[PET-MAD-S 1.6 (machine-learned potential)] Cu₂ClBr (P3m1): C44 = 8.63 GPa
[PBE0@PBE] Ge₂SnSiO₈ (Immm), -2.4% (010) biaxial strain, out-of-plane dimension fixed: computed minimum direct band gap = 5.238 eV
[DFT-HSE06] Mg₂CdZnO₄ (P4/mmm), -3% biaxial strain parallel to (001): computed minimum direct band gap = 4.089 eV
[DFT-PBEsol] Zn₂TiSnO₆ (R3), +1.5% strain along [0001], no Poisson relaxation (remark: doubtful): orientationally averaged effective hole mass (harmonic average) = 2.545 m_e
[DFT (LDA)] PZT 50/50 (Pb₂ZrTiO₆) (P4mm): computed energy band gap = 2.2 eV
[SevenNet-0 (machine-learned potential)] GeBiSbS₄ (I4̄m2): lowest zone-centre optic mode frequency (negative when imaginary) = -172.2 1/cm
[revPBE+D3(BJ)] Al₂PSb (R3̄m): volume = 19 Å³/atom
[r2SCAN0] CdI2-type hafnium diselenide, +0.75% biaxial strain parallel to (0001): computed minimum direct band gap = 2.983 eV; vs expt.: unstrained HfSe2 (1T, P-3m1): smallest direct gap 2.02 eV (reflectivity)
[PBE+D3(BJ)] PtSTe (P6̄m2): formation energy per atom = 0.0 eV atom⁻¹
[DFT-r2SCAN] MgZnHf₂O₆ (R3), -0.8% biaxial strain parallel to (0001): volume = 11 Å³/atom
[DFT-PBE] Fe3CoPt4Ni4 (Pmm2), +1% uniaxial strain along [100]: a = 3.762 angstrom, lattice parameter b = 3.747 angstrom, lattice constant c = 11.03 angstrom, ρ_calc = 13.25 g cm⁻³, mean NN distance = 2.575 angstrom, minimum first-shell coordination distance d_min of Fe = 2.502 angstrom
[DFT-r2SCAN] NiCo5Pd2 (P3m1): DOS within ~0.2 eV of EF = 0.781 states/eV per atom, degree of spin polarisation around EF = -61.65 %, maximum atom-resolved spin moment = 2.022 Bohr magnetons